compound; symmetry; case; functional; volume [Å³ per atom]; experimental value
Zr₄RhCu; Cmmm, No. 65; -; PET-OMAD-S (machine-learned potential); 18.7; -
CaAuZn; Pnma, No. 62; -; PBEsol; 20.6; -
TaMoRh₂; P4/mmm, No. 123; 3 + 3 superlattice; r2SCAN; 15.1; -
alpha2-trititanium aluminide; -; -; HSE06; 16.4; volume 16.72 Å³/atom (300 K, diffraction)
Y3GaN; Pm-3m; -; PBEsol; 20.7; -
Ca2Pb2AsP; P4mm; -; r2SCAN; 28.2; -
NbIr3; Pm-3m; -; LDA; 14.5; volume 14.72 Å³/atom (diffraction)
Sr₂GaNbO₆; Fm3̄m, No. 225; -; N12; 12.1; -
Sr₂Cu₂AlGaN₂; P2₁/m, No. 11; 2 + 2 superlattice; HSE12s; 17.4; -
ZrTa₂NiSi₄; Pm, No. 6; -; PBEsol; 15.3; -
LaCuAuGe₂; I4̄m2, No. 119; -; PET-MAD-S 1.6 (machine-learned potential); 19.4; -
TiTaMo₄; F4̄3m, No. 216; -; r2SCAN; 16.9; -
Rb2InCuCl6; Fm-3m; -; r2SCAN; 25.7; -
Mg₂CrMoN₄; P6̄m2, No. 187; 1 + 1 superlattice; r²SCAN-L; 9.2; -
AgAuIn₄; P3̄m1, No. 164; 4 + 4 superlattice; r²SCAN+SOC; 22.8; -
CaF₂ (calcium difluoride); Fm3̄m, No. 225; -; HSE06; 13.6; volume 13.59 Å³/atom (diffraction)
VMoWSi₃C₆; P3m1, No. 156; 2 + 2 superlattice; r2SCAN; 11.4; -
Sr₆SeTeS₄; C2, No. 5; -; PET-OMat-S (machine-learned potential); 30.1; -
RuBC; P21/m; 2 + 2 superlattice; TM; 8.8; -
B2 MgY; Pm-3m; -; PBEsol; 26.6; volume 27.65 Å³/atom (diffraction)
Sn₂CdGeSeSTe₂; Pm, No. 6; 1 + 1 superlattice; r²SCAN+rVV10; 27.5; -
Zr₄SiGe; P4/nbm, No. 125; 1 + 1 superlattice; PET-OMat-S (machine-learned potential); 19.8; -
PdAl₂; Fm3̄m, No. 225; -; r2SCAN; 17.1; -
BaSrAu₂Si₂; P6̄m2, No. 187; 2 + 2 superlattice; r2SCAN; 25.8; -
UAuSn; P63/mmc; -; r2SCAN; 22.1; -
VCrB₂; C2/m, No. 12; 2 + 2 superlattice; PBEsol; 8.5; -
HfTiPd₂Ni₂Al₂; P4̄m2, No. 115; 1 + 1 superlattice; LDA; 13.9; -
NbSeSH; P3m1, No. 156; 3 + 3 superlattice; SevenNet-0+D3(BJ) (machine-learned potential); 17.1; -
Ta₆AgAu; P4/mmm, No. 123; 2 + 2 superlattice; EAM (force field); 18.3; -
Cr₃Mo₃Ge₂; R32, No. 155; 1 + 1 superlattice; r2SCAN; 13.5; -
cubic perovskite BaNbO3; Pm-3m; -; PBEsol; 13.6; volume 13.18 Å³/atom (diffraction)
LaPdGa₂Si; Imm2, No. 44; -; PBEsol; 18.5; -